Calculated properties

* Ti₆C₂O (space group P-31m, No. 162): anisotropic Eliashberg theory in PBEsol anisotropic Eliashberg Tc 5.2 K
* LaBe₂Al (space group R3m, No. 160): anisotropic Eliashberg theory in PBEsol anisotropic Eliashberg Tc 0.3 K
* RaAgAu (space group Pmmm, No. 47): anisotropic Eliashberg theory in PBEsol anisotropic Eliashberg Tc 0.0 K
* LaCl (space group P63/mmc): anisotropic Eliashberg theory in PBEsol anisotropic Eliashberg Tc 0.0 K
* L10 PtHg: anisotropic Eliashberg theory in PBEsol anisotropic Eliashberg Tc 0.0 K
* La₄N₃ (space group Pm-3m, No. 221): anisotropic Eliashberg theory in PBEsol anisotropic Eliashberg Tc 4.1 K
* TiN (space group P6₃/mmc, No. 194): anisotropic Eliashberg theory in PBEsol anisotropic Eliashberg Tc 4.3 K [experiment: TiN (rock-salt (B1), Fm-3m): superconducting temperature 5.6 K]
* Re₃B₂ (space group P-3m1, No. 164): anisotropic Eliashberg theory in PBEsol anisotropic Eliashberg Tc 5.1 K
* LaIrSi₂ (space group Cmcm, No. 63): anisotropic Eliashberg theory in PBEsol anisotropic Eliashberg Tc 2.1 K [experiment: superconducting temperature 2.03 K (oC16 (CeNiSi2 type))]
* ScMoC₂ (space group P6₃/mmc, No. 194): anisotropic Eliashberg theory in PBEsol anisotropic Eliashberg Tc 39.3 K
* Ba₂SrSi₆ (space group P-3m1, No. 164): anisotropic Eliashberg theory in PBEsol anisotropic Eliashberg Tc 0.2 K
* LiY₂MgRh₈ (space group P-4m2, No. 115): anisotropic Eliashberg theory in PBEsol anisotropic Eliashberg Tc 7.9 K
* Ni₂CuCdN (space group P4/mmm, No. 123): anisotropic Eliashberg theory in PBEsol anisotropic Eliashberg Tc 0.0 K
* Zr₂CI₂ (space group P-3m1, No. 164): anisotropic Eliashberg theory in PBEsol anisotropic Eliashberg Tc 0.0 K
* Li₂Ca₃Al₇ (space group R-3m, No. 166): anisotropic Eliashberg theory in PBEsol anisotropic Eliashberg Tc 0.0 K
* NaAgIn₄Sn (space group P4/mmm, No. 123): anisotropic Eliashberg theory in PBEsol anisotropic Eliashberg Tc 2.8 K
* Pd₅AlI₂ (space group I4/mmm, No. 139): anisotropic Eliashberg theory in PBEsol anisotropic Eliashberg Tc 0.0 K
* ThCuTl (space group P6₃mc, No. 186): anisotropic Eliashberg theory in PBEsol anisotropic Eliashberg Tc 0.0 K
* C14 Laves phase KNa₂: anisotropic Eliashberg theory in PBEsol anisotropic Eliashberg Tc 0.0 K
* LaIr₂Ge₂ (space group I4/mmm, No. 139): anisotropic Eliashberg theory in PBEsol anisotropic Eliashberg Tc 0.0 K [experiment: LaIr2Ge2 (P4/nmm): superconducting temperature 1.5 K]
* LaRhBi (space group F-43m, No. 216): anisotropic Eliashberg theory in PBEsol anisotropic Eliashberg Tc 14.2 K
* Tc₃Al (space group P6₃/mmc, No. 194): anisotropic Eliashberg theory in PBEsol anisotropic Eliashberg Tc 15.5 K
* PbThTe (space group I4/mmm, No. 139): anisotropic Eliashberg theory in PBEsol anisotropic Eliashberg Tc 0.0 K
* Ti2TlC (space group P63/mmc): anisotropic Eliashberg theory in PBEsol anisotropic Eliashberg Tc 0.0 K
* LaTh₂ (space group P-3m1, No. 164): anisotropic Eliashberg theory in PBEsol anisotropic Eliashberg Tc 6.1 K
* PtTe (space group R-3m, No. 166): anisotropic Eliashberg theory in PBEsol anisotropic Eliashberg Tc 0.4 K [experiment: superconducting temperature 0.57 K (by resistivity, susceptibility and heat capacity, on single crystals)]
* Na₂PdH₃ (space group Immm, No. 71): anisotropic Eliashberg theory in PBEsol anisotropic Eliashberg Tc 1.6 K
* BaAlSn (space group P-6m2, No. 187): anisotropic Eliashberg theory in PBEsol anisotropic Eliashberg Tc 3.9 K
* Zr₂Sb (space group I4/mmm, No. 139): anisotropic Eliashberg theory in PBEsol anisotropic Eliashberg Tc 1.9 K
* ThBeB (space group P-6m2): anisotropic Eliashberg theory in PBEsol anisotropic Eliashberg Tc 6.8 K
* PdSbAs (space group P2₁3, No. 198): anisotropic Eliashberg theory in PBEsol anisotropic Eliashberg Tc 0.0 K
* AuCu3-type ThSn₃: anisotropic Eliashberg theory in PBEsol anisotropic Eliashberg Tc 1.6 K [experiment: superconducting temperature 3.33 K (L1_2)]